Calculated properties

According to r2SCAN+rVV10, TaMoSe (P4/nmm) has a calculated band gap of 0.00 eV.

According to HSE06 hybrid DFT, NaAg2SbO4 (P2/c) has a calculated band gap of 1.97 eV.

According to HSE06 hybrid DFT, cubic Tl2SiF6 (Fm-3m) has a calculated band gap of 6.25 eV.

At the DD-r2SCANH with spin-orbit coupling level, IO2F (C2) shows a calculated band gap of 4.74 eV.

At the G0W0 with spin-orbit coupling level, CsNaTe (P4/nmm) shows a calculated band gap of 3.61 eV.

At the HSE06 hybrid DFT level, KLiZnO₂ (I4̄m2) shows a calculated band gap of 3.95 eV.

According to r2SCAN+rVV10, Rb₂Te₅ (C2/m) has a calculated band gap of 0.48 eV.

At the r2SCAN meta-GGA level, CdCN2 (R-3m) shows a calculated band gap of 2.78 eV.

Measurements on Cu3NbSe4 (P-43m) find an optical gap of 2.17 eV (from a Tauc plot for direct transitions, at an unstated temperature, by diffuse reflectance, on a powder). At the r2SCAN+rVV10 level, sulvanite Cu3NbSe4 (P-43m) shows a calculated band gap of 1.51 eV.

According to HSE06 hybrid DFT, Ba2BiScO6 (Fm-3m) has a calculated band gap of 3.66 eV.

At the HSE06 hybrid DFT level, In₂Sn₁₇ (C2) shows a calculated band gap of 0.74 eV.

According to r2SCAN+rVV10, BaBeAlI₇ (P2₁) has a calculated band gap of 3.18 eV.

According to evGW0, MgF₆ (I4/mmm) has a calculated band gap of 8.90 eV.

At the an optimally tuned hybrid with spin-orbit coupling level, Cd₃O₂S (Cmc2₁) shows a calculated band gap of 1.96 eV.

Measurements on TeO2 (α, P41212) find an optical gap of 3.75 eV. According to DD-r2SCANH with spin-orbit coupling, tellurium(IV) oxide (P2₁2₁2₁) has a calculated band gap of 4.83 eV.

In experiments on Li2SrSnS4 (I-42m), the band gap is 3.1 eV (tetragonal). At the DFT (PBEsol) level, Li₂SrSnS₄ (I4̄2m) shows a calculated band gap of 2.40 eV.

At the HSE06 hybrid DFT level, Cs₂LiAlCl₆ (Fm3̄m) shows a calculated band gap of 5.39 eV.

According to HSE06 hybrid DFT, MgSn(BO3)2 (R-3) has a calculated band gap of 5.84 eV.

At the HSE06 hybrid DFT level, Sr₄Sb₂O (I4mm) shows a calculated band gap of 1.55 eV.

At the r2SCAN+rVV10 level, Ga₃SbSe₂Br₂ (Imm2) shows a calculated band gap of 1.25 eV.

At the r2SCAN meta-GGA level, alpha-lithamide shows a calculated band gap of 3.87 eV.

Measurements on InF3 (R-3c) find a band gap of 8.2 eV. At the HSE06 hybrid DFT level, InF3 (R-3c) shows a calculated band gap of 6.51 eV.

According to HSE06 hybrid DFT, NaAgSn₂Te₃ (R3m) has a calculated band gap of 0.92 eV.

According to r2SCAN meta-GGA, NaCu2P2 (I4/mmm) has a calculated band gap of 0.00 eV.